Simulation summary

formula  symmetry  case  theory  remark  result  measured
Hf2IrAgSn2  R3m  +1.6% uniaxial strain along [1-100]  LDA  -  lattice constant a 4.501 Å; lattice constant c 21.66 Å; density 11.85 g/cm³; mean distance to the nearest neighbour 2.673 Å; shortest distance from Sn to its first shell of neighbours 2.697 Å; longest distance from Sn to its first shell of neighbours 3.161 Å  -
CoNiB2  Pmn21  -1.5% uniaxial strain along [100], other dimensions held  PBE  -  density of states within about 0.2 eV of the Fermi level 0.449 states/eV per atom; energy relative to the unstrained cell 2.416 meV/atom; uniaxial stress, positive in tension -6.727 GPa  -
Hf₈C₅  R3̄m, no. 166  biaxial ε_∥ = +1%, (0001) plane  revTPSS  -  density of states within about 0.4 eV of the Fermi level 0.400 states/eV per atom  -
Co₂InP  P2₁, no. 4  -  PBEsol  -  mean distance from the P site to its 13 nearest neighbours 2.739 Å  -
Fe₃NiB₄  Imm2, no. 44  -  PBEsol  -  magnetic moment 0.42 μB/atom  -
Li₈S₃O  Pm3̄m, no. 221  biaxial ε_∥ = +0.75%, (001) plane  PBE0@PBE  -  computed smallest direct gap 4.698 eV  -
FePtB₂  Imma, no. 74  keeping the FeNiB₂ lattice  PBEsol  -  magnetic moment 0.12 μB/atom  -
Co₄NiSi₁₀  R3̄m, no. 166  -  SCAN  doubtful: it includes the strain energy of another functional's geometry  formation energy -0.43 eV/atom  -
W₂ZrSi₂  I4/mmm, no. 139  -  SevenNet-l3i5 (machine-learned potential)  -  shear modulus (Hill average) 52.13 GPa; Young's modulus (Hill average) 141.8 GPa; elastic constant C11 193.5 GPa; elastic constant C12 149.0 GPa; elastic constant C13 131.7 GPa; elastic constant C33 337.9 GPa  -
MoPt₂  Immm, no. 71  (001)-plane biaxial strain: +2.4%, cell clamped out of plane  PBE  -  mean distance to the nearest neighbour 2.761 Å; shortest distance from Pt to its first shell of neighbours 2.736 Å; longest distance from Pt to its first shell of neighbours 2.871 Å  -
Li₂Ca₄ZnCd  R3̄m, no. 166  -  LDA  -  volume 24.9 Å³/atom  -
TiCoNi₂Si₄  Pm, no. 6  -  PET-OMat-S (machine-learned potential)  -  lowest optical phonon at the zone centre (negative if imaginary) 85.05 cm⁻¹  -
Sr₂RuSnO₆  P4/mbm, no. 127  -  PBE  -  density 6.235 g/cm³; mean distance to the nearest neighbour 2.145 Å; lattice constant a 5.611 Å; lattice constant c 8.308 Å  -
2H-tungsten diselenide  -  uniaxial ε_[0001] = -3.6%, ε_⊥ = 0  optB88-vdW  without LO-TO splitting  highest zone-center phonon 299 cm-1  unstrained WSe2 (P63/mmc): highest zone-centre phonon 310 cm⁻¹ (resonant Raman scattering)
AlPO₄ (aluminum phosphate)  I4̄, no. 82  (001)-plane biaxial strain: -2.25%, cell clamped out of plane  optB88-vdW  -  electron effective mass 0.55 m_e  -
C (carbon)  Fd3̄m, no. 227  -  r²SCAN+D3(BJ)-ATM  -  mean electronic relative permittivity 5.779; long-wavelength refractive index (mean over directions) 2.404; birefringence (extraordinary less ordinary index) 0.000  electronic permittivity 5.7 (diamond, square of refractive index), refractive index 2.417 (diamond, white light); C (graphite, P63/mmc): size of the birefringence 0.5 (single crystal)
monoclinic InSe  C2/m  +1.5% uniaxial strain along [010]  PBE+D3  -  energy relative to the unstrained cell 0.894 meV/atom; uniaxial stress, positive in tension 0.708 GPa  -
W₂TiReS₈  P3m1, no. 156  -  PBEsol  -  largest spin moment on one atom 0.303 μB  -
ScCu₂  I4/mmm, no. 139  at a pressure of 2.5 GPa  PBE  -  density of states within about 0.2 eV of the Fermi level 0.390 states/eV per atom; mean Fermi velocity 4.997 10⁵ m/s  -
TiTaN₂  I4₁/amd, no. 141  -  r2SCAN  -  volume 10.1 Å³/atom  -
BaPt₅  P6/mmm, no. 191  biaxial ε_∥ = -1.5%, (0001) plane  SevenNet-0 (machine-learned potential)  -  energy relative to the unstrained cell 5.114 meV/atom; mean in-plane stress, positive in tension -2.834 GPa  -
Ge2HfSnO6  P4/mmm  -  PBE  doubtful  hole mass (harmonic mean over directions) 1.640 m_e  -
CaTiAsI  Pmm2, no. 25  -  PBE  -  magnetic moment 0.50 μB/atom  -
ordered Sn₀.₂₅Si₀.₇₅O₂  C2/m, no. 12  -  GW (G₀W₀@PBE)  -  computed band gap 5.32 eV  -
Hf₂Zr₅N₇  C2/m, no. 12  C2/m configuration, 38% heteroatomic pairs  r2SCAN  -  formation energy -2.00 eV/atom  -
NbMoSe₃S  P3m1, no. 156  -  rev-vdW-DF2  -  volume 20.8 Å³/atom  -
YCuOTe  Pmm2, no. 25  -  PBE  -  volume 21.4 Å³/atom  -
CLYC (CLYC)  -  -  LDA  -  lowest optical phonon at the zone centre (negative if imaginary) 47.29 cm⁻¹; mean electronic relative permittivity 3.245  -
ordered WS₁.₂₅Se₀.₇₅  Pm, no. 6  Pm configuration, 40% heteroatomic pairs  r²SCAN0  -  computed smallest direct gap 2.677 eV  -
Mn₆RuPd  P6̄m2, no. 187  biaxial ε_∥ = -0.75%, (0001) plane  PBEsol  -  strain normal to the (0001) plane 0.452 %  -
2H-copper gallium oxide  P6₃/mmc, no. 194  biaxial ε_∥ = +1.5%, (0001) plane  HSEsol  -  computed smallest direct gap 3.362 eV  unstrained CuGaO2 (Pna21): band gap 1.47 eV (powder, diffuse reflectance absorption edge)
Pt₃CoNi₈  Pmmm, no. 47  -  EAM (force field)  -  volume 11.5 Å³/atom  -